First-principles data

Compound & Space group & System & Method & Result & experimental value \\
\hline
CsKSe & P4/nmm & at the lattice parameters of CsTlSe & M08-HX & computed smallest direct gap 4.463 eV; median energy of the optical transitions 8.060 eV & - \\
NaSbSeTe & R3m & - & DFT-r2SCAN & computed smallest direct gap 1.408 eV & - \\
CsAlAsH & P3m1 & +2.4% biaxial strain in the (0001) plane, other dimensions held & DD-r²SCANH & computed smallest direct gap 2.808 eV & - \\
Fe2Ga2S5 & P63/mmc & - & DFT-HSE06 & computed smallest direct gap 2.422 eV & - \\
C$_{4}$H$_{10}$N$_{2}$S$_{4}$ & P2$_{1}$/c & - & rVV10 & computed smallest direct gap 0.634 eV & - \\
InB$_{4}$N$_{5}$ & Imm2 & - & HSE12s & computed smallest direct gap 3.661 eV; median energy of the optical transitions 11.69 eV & - \\
Mg$_{2}$Al$_{2}$Se$_{5}$ & P$\bar{3}$m1 & +3% [1$\bar{1}$00]/[0001] shear strain & HSE06+D3 & computed smallest direct gap 2.197 eV; hole mass (harmonic mean over directions) 0.662 m_e; energy relative to the unstrained cell 0.422 meV/atom; shear stress 0.163 GPa & - \\
Ca$_{2}$ZnWO$_{6}$ & I4/m & at the lattice parameters of Sr$_{2}$ZnWO$_{6}$ & DFT-HSE06 & computed smallest direct gap 4.507 eV; median energy of the optical transitions 8.627 eV & - \\
Be$_{2}$Zn$_{3}$SSe$_{4}$ & R3m & - & DFT-HSE06 & computed smallest direct gap 3.121 eV & - \\
C$_{4}$F$_{12}$O$_{5}$Sb$_{2}$ & C2/c & under 4 GPa & HSE06+D3(BJ) & computed smallest direct gap 6.223 eV & - \\
KTaO3 & Pm-3m & +0.75% shear strain between [110] and [001] & DFT-HSE06 & computed smallest direct gap 4.132 eV; energy relative to the unstrained cell 0.253 meV/atom; shear stress 0.825 GPa & unstrained KTaO3 (Pm-3m): smallest direct gap 4.35 eV (single crystal, spectroscopic ellipsometry) \\
CaCdC$_{2}$O$_{6}$ & R$\bar{3}$ & - & DFT-PBEsol & computed smallest direct gap 4.423 eV & - \\
CuNbO$_{3}$ & C2/m & - & DFT-HSE06 & computed smallest direct gap 2.344 eV & smallest direct gap 2.09 eV (powder, diffuse reflectance) \\
TiGeO$_{4}$ & I$\bar{4}$m2 & - & DFT-r2SCAN & computed smallest direct gap 3.073 eV & - \\
CaB$_{4}$O$_{7}$ & Cmcm & - & DD-r²SCANH & computed smallest direct gap 10.72 eV & - \\
RbScS$_{2}$ & P6$_{3}$/mmc & - & revM06 & computed smallest direct gap 5.067 eV & - \\
Na$_{2}$CuCl$_{3}$ & I4/mmm & - & HSEsol & computed smallest direct gap 3.763 eV & - \\
Sb$_{3}$Cl$_{14}$Br & I4/m & at the lattice parameters of P$_{3}$Cl$_{14}$Br & DFT-HSE06 & computed smallest direct gap 1.602 eV & - \\
Ge2O3 & Pnma & - & DFT-HSE06 & computed smallest direct gap 4.058 eV & - \\
In$_{2}$O$_{3}$ & Cmc2$_{1}$ & (001) plane strained biaxially by +1.5% & GW (G0W0 from HSE06) & computed smallest direct gap 3.384 eV & unstrained In2O3 (Ia-3): band gap 2.6 eV \\
Zn3InAlS6 & R3 & - & evGW0@PBEsol & computed smallest direct gap 3.389 eV & - \\
delafossite CuInO$_{2}$ & R$\bar{3}$m & +4.5% [1$\bar{1}$00]/[11$\bar{2}$0] shear strain & DFT-PBEsol & computed smallest direct gap 0.682 eV & - \\
Mg$_{3}$WN$_{4}$ & C2/m & (001) plane strained biaxially by +1% & DFT-HSE06 & computed smallest direct gap 3.829 eV; hole mass (harmonic mean over directions) 0.824 m_e; energy relative to the unstrained cell 0.827 meV/atom; mean in-plane stress, positive in tension 1.125 GPa & - \\
ordered Ge$_{0.5}$Si$_{0.5}$O$_{2}$ & I4$_{1}$md & (001) plane strained biaxially by +3% & QSGW & computed smallest direct gap 6.813 eV & - \\